- tetragonal Fe3Ni12Pt [No. 123]: DFT (r2SCAN) net magnetic moment μ 1.15 μB per atom
- tetragonal MnPt3 [No. 139]: DFT (r2SCAN) net magnetic moment μ 0.00 μB per atom [measured: MnPt3 (Pm-3m): net moment = 1.01 μB/atom (give or take 0.08, on a bulk sample)]
- Ti8FeGa2 [Immm]: DFT (r2SCAN) net magnetic moment μ 0.00 μB per atom
- rhombohedral Sr2EuV2O8 [No. 166]: DFT (r2SCAN) net magnetic moment μ 0.54 μB per atom
- monoclinic CsPu2Br6 [No. 12]: r2SCAN+rVV10 net magnetic moment μ 1.22 μB per atom
- Hf4FeGa3 [Pmm2]: DFT (r2SCAN) net magnetic moment μ 0.00 μB per atom
- Mn2Pd6Sn [P-1]: DFT (r2SCAN) net magnetic moment μ 0.00 μB per atom
- tetragonal Ra2CoNbO6 [No. 139]: r2SCAN+U net magnetic moment μ 0.00 μB per atom